crystal; symmetry; experiment; method; result
Ca2 Hf1 O4; No. 55; -; r²SCAN; "mean linear thermal expansion (100 K) 4.1 ppm/K; mean linear thermal expansion (200 K) 8.0 ppm/K; mean linear thermal expansion (300 K) 9.8 ppm/K; mean linear thermal expansion (400 K) 10.6 ppm/K; mean linear thermal expansion (500 K) 11.0 ppm/K; mean linear thermal expansion (700 K) 11.4 ppm/K"
CuAu-I-type MnPt; -; -; r²SCAN; "mean linear thermal expansion (100 K) 7.3 ppm/K; mean linear thermal expansion (200 K) 9.8 ppm/K; mean linear thermal expansion (300 K) 10.5 ppm/K; mean linear thermal expansion (400 K) 10.7 ppm/K; mean linear thermal expansion (500 K) 10.9 ppm/K; mean linear thermal expansion (700 K) 11.0 ppm/K"
Cu6Sn5; C2/c; linear thermal expansion coefficient 16.3 10⁻⁶/K (polycrystal, 293 K, push-rod dilatometry from -50 to 200 C); r²SCAN; "mean linear thermal expansion (100 K) 14.1 ppm/K; mean linear thermal expansion (200 K) 17.4 ppm/K; mean linear thermal expansion (300 K) 18.1 ppm/K; mean linear thermal expansion (400 K) 18.4 ppm/K; mean linear thermal expansion (500 K) 18.6 ppm/K; mean linear thermal expansion (700 K) 18.7 ppm/K"
Ti6C2N; P42/mnm; -; r²SCAN; "mean linear thermal expansion (1000 K) 7.3 ppm/K; mean linear thermal expansion (1300 K) 7.4 ppm/K"